Computed values

[PET-OMAD-S (machine-learned potential)] Pd3Cd3P2 (Pm, No. 6): ΔEf = -0.28 eV per atom
[DFT (r2SCAN)] YGa2N3 (Cm, No. 8): average electron effective mass = 0.18 mₑ
[hybrid DFT (HSE06)] ordered Sc0.25In0.25Ga0.25Al0.25N (Pm, No. 6): calculated E_gap = 3.04 eV
[r2SCAN+rVV10] Y2HfGeO7 (Cm, No. 8), pressure: 7.5 GPa: volume per atom = 11.6 A^3/atom
[r2SCAN+rVV10] ZrSSe, two-dimensional (2D) nanosheet, lattice parameters set to SnSSe values: valence band maximum below the vacuum level = 6.22 eV
[DFT (PBE)] manganese dioxide (P4_2nm, No. 102), (001) in-plane biaxial strain of -2%: directional harmonic mean hole mass ⟨1/mh*⟩⁻¹ = 2.089 mₑ, largest local magnetic moment (spin contribution) = 2.507 μB, average in-plane stress (tensile positive) = -7.853 GPa [expt.: unstrained MnO2 (rutile, P42/mnm): ordered moment = 2.34 μB (for Mn, neutron scattering)]
[EAM (force field)] CoAgAl (P3m1, No. 156): volume per atom = 14.9 A^3/atom
[DFT (PBE)] Co3Al9Si (P6_3/mmc, No. 194): lattice constant a = 7.452 angstrom, c-axis length = 7.468 angstrom
[DFT (PBEsol)] ordered NbAs0.25P0.75 (Pmm2, No. 25): DOS near EF (about ±0.4 eV) = 0.255 states/eV per atom
[DFT (PBEsol)] MgPbSSe (R3m, No. 160): calculated E_gap = 0.65 eV
[DFT (PBEsol)] SnSi2 (Fm-3m, No. 225): theoretical density = 4.288 g cm⁻³, mean distance to the closest neighbouring atom = 2.802 angstrom, lattice constant a = 6.471 angstrom, minimum nearest-neighbour distance for Sn = 2.802 angstrom
[DFT (PBEsol)] Al2PSb (P3m1) (remark: doubtful: it includes the strain energy of another functional's geometry): ΔEf = -0.26 eV per atom
[DFT (PBEsol)] MoAg (Cmmm, No. 65): volume per atom = 15.8 A^3/atom
[DFT-LDA] Ag5PS4Cl2 (Amm2, No. 38), (010) in-plane biaxial strain of +1.6%: volume per atom = 19.9 A^3/atom [expt.: unstrained Ag5PS4Cl2 (Amm2): volume = 21.53 Å³/atom (diffraction)]
[DFT-LDA] LiLu2Pt (Fm-3m, No. 225), +0.8% [001] uniaxial strain: DOS near EF (about ±0.2 eV) = 0.707 states/eV per atom, average Fermi velocity = 3.144 10⁵ m/s
[DFT (PBE)] Fe2CoPdNi4 (C2/m): volume per atom = 11.8 A^3/atom